Calculated properties

Calculations on cubic ordered ZnTe₀.₇₅Se₀.₂₅ (P4̄3m) with r²SCAN+rVV10 yield a bulk modulus K of 55 GPa.
Calculations on skutterudite nickel triphosphide with r²SCAN yield an atomic volume of 14.8 Å³ per atom. In the lab, it shows a volume of 14.92 Å³/atom (diffraction).
With rev-vdW-DF2, we obtain for hexagonal HgNbS₂ (P6₃/mmc) an atomic volume of 21.6 Å³ per atom.
With r²SCAN, we obtain for monoclinic Pr₂Co₂Al (C2/c) (remark: 4f moments left out) a total magnetic moment per atom of 0.00 μ_B/atom.